{"compound": "ordered Sc0.5Al0.5N", "space_group": "P4/mmm", "system": "(1 1 0) facet, t_film = 6.4 Å", "method": "HSE06", "calculated electronic band gap [eV]": 2.38}
{"compound": "PbSO3", "space_group": "P21/m", "system": "(010) surface, 5.3 Å film", "method": "HSE06@PBE", "calculated lowest direct bandgap [eV]": 4.475}
{"compound": "trigonal tellurium", "space_group": "P3_121", "system": "(0001) facet, t_film = 6.0 Å", "method": "PBEsol", "surface energy σ [J/m2]": 0.22}
{"compound": "Hf4Al2CN", "space_group": "P-3m1", "system": "neutral Al interstitial, 32-atom cell", "method": "PBE", "average DOS within approximately ±0.4 eV of the Fermi level [states/eV per atom]": 0.332}
{"compound": "Cd2Hg3Se2Te3", "space_group": "Imm2", "system": "(100) surface, 4.5 Å film", "method": "PBEsol", "surface energy σ [J/m2]": 0.18}
{"compound": "Cd6S5Se", "space_group": "P3m1", "method": "r2SCAN", "lattice parameter a [Å]": 4.192, "c lattice constant [Å]": 20.46}
{"compound": "alpha-MoB2", "space_group": "P6/mmm", "system": "(11-20) surface, 10.6 Å film", "method": "r2SCAN", "E_vac − EF [eV]": 5.31}
{"compound": "HfZrCN", "space_group": "P4/mmm", "system": "(1 1 0) facet, t_film = 6.9 Å", "method": "PET-MAD-S 1.6 (machine-learned potential)", "surface energy σ [J/m2]": 1.70}
{"compound": "ordered In0.5Ga0.25Al0.25N", "space_group": "P3m1", "method": "PBE0@PBE", "calculated electronic band gap [eV]": 2.22}
{"compound": "LiGaSe2 (lithium selenogallate)", "space_group": "R3m", "system": "(11-20) facet, t_film = 12.2 Å", "method": "PBEsol", "remark": "doubtful: it includes the strain energy of another functional's geometry", "surface energy σ [J/m2]": 0.24}
{"compound": "FeTeSe", "space_group": "Pmn21", "system": "(100) surface, 9.3 Å film", "method": "PBE", "remark": "doubtful: it includes the strain energy of another functional's geometry", "surface energy σ [J/m2]": 1.02}
{"compound": "Ni3Fe", "system": "slab model of the (111) surface, thickness of about 8 Å, with substitution of the outermost Ni by Pt", "method": "revPBE", "average DOS within approximately ±0.2 eV of the Fermi level [states/eV per atom]": 0.764, "largest atomic spin magnetic moment [μB]": 2.955}
{"compound": "Li3MnO2F2", "space_group": "Cmmm", "method": "revTPSS", "largest atomic spin magnetic moment [μB]": 3.500}
{"compound": "HfTiSi2", "space_group": "Pmn21", "system": "(100) surface, 3.7 Å film", "method": "r2SCAN", "average DOS within approximately ±0.2 eV of the Fermi level [states/eV per atom]": 0.575}
{"compound": "SnPb3Te4", "space_group": "Pm-3m", "method": "MACE-MPA-0 (machine-learned potential)", "bulk modulus B [GPa]": 38}
{"compound": "ordered Ge0.5Si0.5O2", "space_group": "P2_1/c", "system": "(0 1 0) facet, t_film = 10.9 Å", "method": "PBE", "mean nearest-neighbour distance [Å]": 1.780, "film thickness measured between the outermost atomic centers [Å]": 10.63, "minimum interatomic distance [Å]": 1.714}
{"compound": "MoS2", "system": "sheet", "method": "HSE06", "ionization potential [eV]": 6.40}
{"compound": "wurtzite InN", "space_group": "P63mc", "method": "LDA", "cell volume per atom [Å³/atom]": 15.3, "expt.": "volume 15.39 Å³/atom (diffraction)"}
{"compound": "CoPt2Ni", "space_group": "Pmmm", "system": "(1 1 0) facet, t_film = 4.3 Å", "method": "PET-OMat-S (machine-learned potential)", "surface energy σ [J/m2]": 1.68}
{"compound": "Cs2CuF6", "space_group": "Fm-3m", "system": "neutral Cs vacancy (VCs), supercell size: 36 atoms", "method": "LDA", "total spin magnetic moment of the cell [μB]": 3, "largest atomic spin magnetic moment [μB]": 0.312}
{"compound": "Sn (elemental tin)", "space_group": "P6_3/mmc", "method": "TPSS", "average DOS within approximately ±0.4 eV of the Fermi level [states/eV per atom]": 0.092}
{"compound": "BiSb3S3Te3", "space_group": "Cm", "method": "PBE+D3(BJ)", "cell volume per atom [Å³/atom]": 27.7}
{"compound": "ordered HfSe0.5Te1.5", "space_group": "P3m1", "system": "neutral Hf vacancy (VHf) (next to 6 Te), 24-atom host supercell, chemical potentials taken from the elemental phases", "method": "PBE+D3(BJ)", "energy of formation [eV]": 3.55}
{"compound": "ordered Sn0.5Ge0.5Se0.5Te0.5", "space_group": "R3m", "system": "(11-20) facet, t_film = 4.2 Å", "method": "LDA", "surface energy σ [J/m2]": 0.34}